Calculated properties

PBEsol run on PbHfO3 (lead hafnium oxide) (R3m) finished: theoretical E_g^dir = 2.919 eV; vs experiment: PbHfO3 (perovskite, Pbam): band gap = 3.4 eV (optical measurement)
HSE12s run on Y-V-Au compound Y2VAu3 (R-3m) finished: theoretical bandgap = 0.00 eV
ωB97X run on Ag3AuSe2 (silver gold selenide) (R-3c) finished: theoretical E_g^dir = 5.687 eV; vs experiment: Ag3AuSe2 (I4132): band gap = 0.9 eV (powder, diffuse reflectance)
optPBE-vdW run on Ti2NbCN2 (Imm2) finished: DOS within ~0.2 eV of E_F = 0.393 states/eV per atom
LDA run on Pt3Se4Te2 (P3m1), pressurized to 2 GPa finished: DOS within ~0.2 eV of E_F = 0.347 states/eV per atom
SevenNet-0 (machine-learned potential) run on Zr-Mo-Al compound Zr2Mo3Al (R-3m) finished: Hill shear modulus = 35.87 GPa, Hill-averaged Young's modulus = 100.4 GPa, stiffness matrix element C11 = 227.2 GPa, stiffness matrix element C12 = 168.7 GPa, stiffness matrix element C13 = 120.6 GPa, stiffness matrix element C33 = 224.5 GPa
rVV10 run on WO2Cl2 (Pmc21) finished: lowest q = 0 optical phonon frequency ν_opt (minus sign if imaginary) = 40.82 1/cm
PBEsol run on TaNbAs2P2 (P-1) finished: theoretical bandgap = 0.00 eV
r2SCAN run on Hf-Cu-Zn compound Hf3Cu2Zn (P4/mmm) finished: magnetic moment = 0.27 Bohr magnetons per atom
PBEsol run on K2AuCuS2 (potassium gold copper sulfide) (C2/m) (remark: without LO-TO splitting) finished: highest optical phonon frequency at Γ = 407 1/cm
r2SCAN run on BaNiPF (P4/nmm), biaxially strained by +1.6% in the (001) plane finished: cell parameter a = 4.131 Å, lattice parameter c = 8.913 Å, ρ = 5.371 g cm⁻³, average nearest-neighbor distance = 2.444 Å, shortest P nearest-neighbour distance = 2.270 Å, largest P–ligand distance in the first coordination shell = 2.270 Å
PBEsol run on Rb2MgO2 (rubidium magnesium oxide) (Ibam) finished: directionally averaged hole effective mass (harmonic mean) = 1.989 m₀, Hill shear modulus = 12.31 GPa, Hill-averaged Young's modulus = 33.62 GPa, Poisson's ratio ν_H in the Hill approximation = 0.366, speed of sound (longitudinal, polycrystalline) = 3.795 km s⁻¹
rSCAN run on V-Mn-Al compound VMnAl2 (F-43m), uniaxially strained by -1% along [110] finished: theoretical bandgap = 0.40 eV
LDA run on Ga2BiSb (gallium bismuth antimonide) (P-4m2) finished: cell volume per atom = 29.1 Å^3/atom
PBEsol+D3(BJ) run on Ga4AlInN2As4 (P1) finished: DOS within ~0.4 eV of E_F = 0.057 states/eV per atom
r2SCAN run on orthorhombic KNbO3, biaxially strained by -1.2% in the (001) plane finished: cell parameter a = 3.918 Å, length of lattice vector b = 5.647 Å, lattice parameter c = 5.790 Å, ρ = 4.667 g cm⁻³, average nearest-neighbor distance = 2.066 Å, shortest K nearest-neighbour distance = 2.746 Å; vs experiment: KNbO3 (perovskite, Amm2): a = 4.007 Å (on the paper's own axes); unstrained KNbO3 (rhombic, Amm2): density = 4.64 g/cm³